First-principles data

We ran HSE06@PBE on WMoSe4 (Pm) and found that its calculated bandgap energy is 1.3 eV. In the lab, Mo0.5W0.5Se2 (monolayer, P63/mmc) shows an optical gap of 1.57 eV (monolayer, 300 K, photoluminescence).